Task: estimate the HSE result for a 2D form of Zr2SnPtSe8.
Answer: EA 4.94 eV

Task: estimate the GGA-PBEsol result for ScInN2 (P-4m2).
Answer: average volume per atom 14.8 A^3/atom

In the lab, AgCuIn2Se4 (alloy, I-42d) shows a band gap of 1.09 eV (film, 300 K, optical transmission).
Task: estimate the SCAN result for AgCuIn2Se4 (I-4) (remark: doubtful: the gap is so narrow that the bands may be crossed or inverted).
Answer: computed smallest valence-to-conduction band gap at the same k-point 0.017 eV

Task: estimate the GGA-PBE result for HgZn4Se4Te (No. 44).
Answer: harmonic mean of the directional hole effective masses 0.122 m_0

In the lab, unstrained SnSe2 (P-3m1) shows a band gap of 1.03 eV.
Task: estimate the HSE06@PBE result for 1T-tin diselenide (No. 164) (+4.5% shear strain between [1-100] and [11-20]).
Answer: computed bandgap 0.72 eV

Task: estimate the GGA-PBE result for ordered Hf0.4Zr0.6S2 (No. 166).
Answer: crystallographic density D_x 5.191 g cm⁻³, avg. NN distance r_NN 2.689 Å, lattice parameter a 4.430 Å, lattice constant c 53.71 Å and mean distance d_avg of the 4 nearest atoms from the S site 2.704 Å

Task: estimate the GGA-PBEsol result for Y2CoAg (No. 123).
Answer: magnetization M 0.11 μB/atom

Q: What does GGA-PBE give for Tb3Co2Ge3 (No. 63)?
A: The average volume per atom is 19.3 A^3/atom.

Task: estimate the PET-OMat-S (machine-learned potential) result for SrVAs2 (I4/mmm).
Answer: average volume per atom 22.0 A^3/atom

In experiments on GaP0.5As0.5 (alloy, F-43m), the band gap is 2.0 eV (300 K).
Q: What does GW (G0W0@LDA) give for ordered GaP0.5As0.5 (No. 156)?
A: The computed bandgap is 1.07 eV.

Q: What does SevenNet-0 (machine-learned potential) give for GaAl2N3 (No. 156)?
A: The bulk modulus K is 195 GPa.

Task: estimate the PW91 result for YAlO3 (I4/mcm).
Answer: computed bandgap 3.70 eV

Q: What does GGA-PBEsol give for La4Y2O9 (No. 12)?
A: The computed bandgap is 3.76 eV.

Task: estimate the GGA-PBE result for Mg2CdPb (No. 25) (-1% biaxial strain in the (100) plane) (remark: doubtful).
Answer: energy difference ΔE with respect to the unstrained lattice 0.890 meV atom⁻¹

Measurements on PbTiO3 (tetragonal perovskite, P4mm) find a highest zone-centre phonon of 626.8 cm⁻¹ (ceramic, 300 K, unpolarised Raman).
Task: estimate the GGA-PBEsol result for lead titanate (No. 194) (remark: without LO-TO splitting).
Answer: highest phonon wavenumber at q = 0 (without LO–TO splitting) 835 1/cm

Task: estimate the GGA-PBEsol result for HfSiC2 (R3m).
Answer: average volume per atom 13.0 A^3/atom

Task: estimate the PBE+U result for La3Sb3V2O14 (No. 1).
Answer: lattice parameter a 7.429 Å, lattice parameter b 7.429 Å and lattice constant c 7.441 Å

Q: What does SevenNet-l3i5+D3(BJ) (machine-learned potential) give for Sc3Y2AlN6 (No. 8) (remark: without LO-TO splitting)?
A: The highest phonon wavenumber at q = 0 (without LO–TO splitting) is 678 1/cm.

Q: What does WC give for HfTaNbN3 (No. 11) (-2.4% uniaxial strain along [100], other dimensions held)?
A: The DOS within ~0.4 eV of E_F is 0.299 states/eV per atom.

Measurements on Ge3N4 (γ, spinel, Fd-3m) find a shear modulus of 141 GPa (nanoindentation).
Q: What does GGA-PBEsol give for α-germanium nitride?
A: The arithmetic mean of the Voigt and Reuss shear moduli is 90.28 GPa, the VRH-averaged elastic modulus E is 230.9 GPa, the C11 is 298.4 GPa, the C12 is 118.0 GPa and the C13 is 103.5 GPa.

Q: What does HSE give for SrSc2TiO6 (No. 44) (on the lattice of BaSc2TiO6)?
A: The computed smallest valence-to-conduction band gap at the same k-point is 4.706 eV.

Q: What does GGA-PBE give for PdNi3 (No. 166) (no spin)?
A: The E − E(FM start) is 66.04 meV per Ni atom.

Q: What does SevenNet-l3i5 (machine-learned potential) give for HfTa3C2N2 (No. 156)?
A: The bulk modulus K is 270 GPa.

Task: estimate the GGA-PBEsol result for ordered Ge0.25Si0.75 (No. 10) (-2.4% biaxial strain in the (100) plane).
Answer: lowest zone-center optical phonon frequency (negative if imaginary) 73.51 1/cm